DFT results

Experimentally, KAuS (Cmcm) has a volume of 26.89 Å³/atom (diffraction). Within PBEsol, KAuS (Cmcm, no. 63) is found to have a V/N of 26.9 Å^3/atom.

Within PBE+D3(BJ), MoSeTe (R3m) (+4.5% shear strain between [1-100] and [0001]) is found to have a hole effective mass (harmonic mean over directions) of 1.050 mₑ, a strain energy per atom of 4.252 meV per atom and a shear stress of 1.460 GPa.

Within PBEsol, antifluorite Mg2C (uniaxial strain ∥ [001]: -1.2%) (remark: doubtful) is found to have an electron band mass of 0.26 mₑ.

Within PBE, NaLaZrTiO6 (P2/m, no. 10) is found to have a ΔE_f of -3.09 eV atom⁻¹.